YTiPt2 in Fm-3m
functional: DFT (PBE)
formation energy per atom: -0.9 eV/atom

tetragonal NdRh2P2 in P4/nmm
functional: DFT (r2SCAN)
formation energy per atom: -1.2 eV/atom

cubic TiReCoSi in F-43m
functional: DFT (r2SCAN)
formation energy per atom: -0.5 eV/atom

tetragonal Hf2GaSb3 in P-4m2
functional: r²SCAN+rVV10
formation energy per atom: -0.5 eV/atom

trigonal SbIO6 in P312
functional: r²SCAN+rVV10
formation energy per atom: -0.7 eV/atom

tetragonal Cd3BeTe4 in P-4m2
functional: DFT (r2SCAN)
formation energy per atom: -0.5 eV/atom

monoclinic VO2(NO3) in P2_1/m
functional: r²SCAN+rVV10
formation energy per atom: -1.4 eV/atom

orthorhombic Ac2AsO2 in Cmce
functional: DFT (PBEsol)
formation energy per atom: -2.7 eV/atom

cubic HoOF (holmium oxyfluoride) in P-43m
functional: DFT (r2SCAN)
formation energy per atom: -4.2 eV/atom
experimental value: HoOF (R-3m): formation enthalpy = -1220 kJ/mol (powder, 298 K, oxide melt drop solution calorimetry)

monoclinic CdAl2SiSe6 in C2
functional: r²SCAN+rVV10
formation energy per atom: -0.8 eV/atom

CsCl-type ScPd
functional: DFT (PBE)
formation energy per atom: -0.9 eV/atom
experimental value: formation enthalpy = -179 kJ/mol

LuAu2In in Fm-3m
functional: DFT (r2SCAN)
formation energy per atom: -0.7 eV/atom